{"compound": "zirconium oxide Zr₃O", "space_group": "No. 167", "method": "DFT (LDA)", "DOS at the Fermi level [states/eV per atom]": 0.410}
{"compound": "cubic CdCsCl₃", "system": "+1% biaxial strain in the (001) plane", "expt.": "unstrained CdCsCl3 (P63/mmc): refractive index = 1.75 (at 589 nm, along c, grain immersion in white light)", "method": "DFT-PBEsol", "frequency of the lowest Γ-point optical mode (negative values denote imaginary frequencies) [cm-1]": 47.16, "average high-frequency dielectric constant": 3.560, "mean long-wavelength refractive index": 1.887, "Δn (n_e − n_o)": 0.002}
{"compound": "BaMnGe", "space_group": "P4/nmm", "system": "-2.4% biaxial strain in the (001) plane", "expt.": "unstrained BaMnGe (P4/nmm): ordered moment = 3.7 μB (powder, for Mn, neutron diffraction)", "method": "DFT (LDA)", "average DOS within approximately ±0.2 eV of the Fermi level [states/eV per atom]": 0.708, "largest local spin magnetic moment μ_spin [Bohr magnetons]": 3.010}
{"compound": "Mn₂La₂O₃Se₂", "space_group": "No. 139", "expt.": "ordered moment = 4.15 μB (for Mn, at 6 K, by neutron powder diffraction)", "method": "DFT (LDA)", "largest local spin magnetic moment μ_spin [Bohr magnetons]": 4.480}
{"compound": "rock-salt TiN", "system": "-1.2% uniaxial strain along [111]", "method": "GFN1-xTB (tight binding)", "strain energy per atom [meV/atom]": 0.984, "uniaxial stress σ (positive in tension) [GPa]": -3.283}
{"compound": "tin bismuth indium telluride SnBiInTe₄", "system": "free-standing 2D crystal, +1.5% biaxial strain in its plane", "method": "TPSS", "average electron effective mass [m_e]": 0.28}
{"compound": "gallium ruthenium carbide Ga₃RuC₄", "space_group": "No. 71", "method": "DFT (LDA)", "calculated electronic band gap [eV]": 0.0}
{"compound": "InAlPSb", "space_group": "Pmm2", "method": "PET-OMat-S (machine-learned potential)", "volume per atom [Å³ per atom]": 28}
{"compound": "hcp Ir", "space_group": "No. 194", "system": "-1.5% biaxial strain in the (11-20) plane", "expt.": "unstrained Ir (Fm-3m): volume = 14.15 Å³/atom (diffraction)", "method": "GFN1-xTB (tight binding)", "volume per atom [Å³ per atom]": 15}
{"compound": "lanthanum iron phosphide LaFe₂P₂", "space_group": "No. 139", "system": "at 2.5 GPa", "method": "rSCAN", "volume per atom [Å³ per atom]": 16}
{"compound": "gallium aluminum nitride GaAlN₂", "space_group": "No. 156", "system": "-2% biaxial strain in the (0001) plane", "method": "DFT-PBE", "volume per atom [Å³ per atom]": 11}
{"compound": "Ga₂S₂Te", "space_group": "No. 109", "system": "+2.4% biaxial strain in the (001) plane", "method": "DFT-PBEsol", "volume per atom [Å³ per atom]": 26}
{"compound": "calcium chromium nickel oxide Ca₂CrNiO₆", "space_group": "No. 123", "method": "PET-OMat-S (machine-learned potential)", "G_Hill [GPa]": 65.30, "polycrystalline Young's modulus (Hill) [GPa]": 167.5, "elastic tensor component C11 [GPa]": 239.1, "elastic tensor component C12 [GPa]": 64.51, "elastic tensor component C13 [GPa]": 86.16, "elastic tensor component C33 [GPa]": 202.7}
{"compound": "lithium hafnium phosphide Li₅HfP₃", "space_group": "No. 15", "method": "DFT-PBE", "remark": "doubtful", "average electron effective mass [m_e]": 0.46}
{"compound": "Zn₂SeTe", "space_group": "No. 115", "system": "-0.5% biaxial strain in the (100) plane", "method": "DFT-PBEsol", "strain energy per atom [meV/atom]": 0.616}
{"compound": "magnesium zirconium titanium oxide Mg₂ZrTiO₆", "space_group": "No. 146", "method": "DFT-PBEsol", "ρ_calc [g/cm³]": 4.363, "average distance from each atom to its closest neighbor [Å]": 1.989, "lattice parameter a [Å]": 5.190, "lattice parameter c [Å]": 13.88, "average of the 3 shortest interatomic distances from the Mg site [Å]": 2.029}